PdO2 (R-3m) by rVV10 => lowest optical-branch frequency at the BZ center (negative for an imaginary mode) 455.8 cm-1
rhombohedral YNiMnZn (R3m, rhombohedral) by LDA => net magnetization 0.81 Bohr magnetons per atom
orthorhombic RuB₂ by mBEEF => volume per atom 8.8 Å3/atom [observed: volume = 8.97 Å³/atom (diffraction)]
cubic ZrSnPt₆ (Fm3̄m, cubic) by TM => ΔEf -0.71 eV/atom
W2Ru3Ag3 (Amm2) by r²SCAN+SOC => ΔEf 0.48 eV/atom
Cd2Hg2SSe3 (P3m1) by M05-2X => theoretical energy band gap 2.96 eV
orthorhombic Sc₄AsP₂Te (Cmmm, orthorhombic) by LDA (remark: doubtful: it includes the strain energy of another functional's geometry) => ΔEf -1.46 eV/atom
monoclinic ordered Ga₀.₅Al₀.₅P (C2/m, monoclinic) by r²SCAN => Al–neighbour distance averaged over the 4 closest atoms 2.415 Å